cristobalite-type GeO2 (space group P41212), (110) biaxial strain, ε∥ = +3%, ε⊥ = 0; PBE0; calculated band gap Eg: 6.19 eV; vs experiment: unstrained GeO2 (rutile, P42/mnm): band gap 4.68 eV
K4Na2AsP (space group P-6m2); DFT-HSE06; calculated band gap Eg: 0.82 eV
orthorhombic CaAg3Ga2 (space group Cmmm); HSEsol+SOC; calculated band gap Eg: 0.00 eV
In2Ga3BP6 (space group Pmm2), on the lattice of In2Ga3BAs6; DFT-HSE06; calculated band gap Eg: 1.12 eV
hexagonal VFeSb (space group P63/mmc), +1.5% [1-100] uniaxial strain; PBEsol+DMFT; calculated band gap Eg: 0.00 eV
ZnRuGa (space group Cmcm); DFT-HSE06; calculated band gap Eg: 0.00 eV
rhombohedral ordered Mg0.4Cd0.4Hg0.2Te (space group R3m), ε_biax = -1.2% in the (0001) plane; DFT (LDA); calculated band gap Eg: 0.41 eV
BeZn2Se3 (space group P3m1), on the lattice of BeZn2S3; GLLB-SC; calculated band gap Eg: 3.55 eV
Ta2AsP (space group Cm); BEEF-vdW; calculated band gap Eg: 0.00 eV
Li2RbPSe3S (space group Cm); r²SCAN+D4; calculated band gap Eg: 2.02 eV
AuAlSe2 (space group P42/m), on the lattice of AgAlSe2; RS-DDH; calculated band gap Eg: 4.10 eV
InAl2B2As5 (space group R3m); DFT-HSE06; calculated band gap Eg: 0.15 eV
tetragonal ordered TiPdAuIn0.5Al0.5 (space group P-4m2); DFT-PBEsol; calculated band gap Eg: 0.00 eV
ScPO4 (space group Cmmm); DFT-PBEsol; calculated band gap Eg: 1.22 eV; vs experiment: ScPO4 (I41/amd): band gap 7.2 eV
tetragonal Ba2HfS2Se2 (space group I4/mmm); DFT-HSE06; calculated band gap Eg: 1.44 eV
monoclinic Ac4N2Se3 (space group C2/m); DFT-r2SCAN; calculated band gap Eg: 1.70 eV
trigonal Ba3P2O2Se6 (space group P-3m1); r²SCAN+SOC; calculated band gap Eg: 1.43 eV
rhombohedral Hf2V3Co (space group R-3m), +2% [11-20] uniaxial strain, lateral dimensions fixed; DFT-PBEsol; calculated band gap Eg: 0.00 eV
InN; CAM-B3LYP; calculated band gap Eg: 3.47 eV; vs experiment: band gap 0.7 eV (photoluminescence)
Sn3Ge3Se2Te4 (space group Cm), at 4.5 GPa; DFT (LDA); calculated band gap Eg: 0.18 eV
alpha-TeO2; r²SCAN+D3(BJ)-ATM; calculated band gap Eg: 3.43 eV; vs experiment: band gap 3.58 eV (powder, 295 K, diffuse reflectance)
orthorhombic Ca2InNi2 (space group Immm); DFT-HSE06; calculated band gap Eg: 0.00 eV
monoclinic AlGa2P2Sb (space group Cm), ε_biax = +2% in the (100) plane; QSGW; calculated band gap Eg: 1.81 eV
trigonal ordered Cd0.5Hg0.5S0.25Se0.75 (space group P3m1); r²SCAN+D3(BJ) (remark: doubtful: the gap is so narrow that the bands may be crossed or inverted); calculated band gap Eg: 0.11 eV
ε-InSe (space group P-6m2), +1.5% [11-20] uniaxial strain, lateral dimensions fixed; HSE06+D3; calculated band gap Eg: 1.10 eV; vs experiment: unstrained InSe (P-6m2): band gap 1.31 eV (4 K, near-band-edge photoluminescence peak)
rhombohedral NaTaN2 (space group R-3m), under 5 GPa pressure; DFT (LDA); calculated band gap Eg: 1.19 eV
tetragonal ZrCuAg2 (space group I4/mmm); BEEF-vdW; calculated band gap Eg: 0.00 eV
tetragonal ordered Ba5In0.5Ga0.5 (space group I4/mmm); DFT-PBEsol; calculated band gap Eg: 0.00 eV
tetragonal VCu3Zn2 (space group P4/mmm); AM05; calculated band gap Eg: 0.00 eV
rhombohedral ordered In0.8Al0.2P0.2As0.8 (space group R3m), -3% [11-20] uniaxial strain; DFT-r2SCAN; calculated band gap Eg: 0.47 eV
hexagonal ordered Mo0.25W0.75Te2 (space group P-6m2); DFT-HSE06; calculated band gap Eg: 1.41 eV
cubic Cu2O (space group Pn-3m), -1.5% [110] uniaxial strain; B3LYP; calculated band gap Eg: 2.48 eV; vs experiment: unstrained Cu2O (Pn-3m): band gap 2.17 eV (0 K)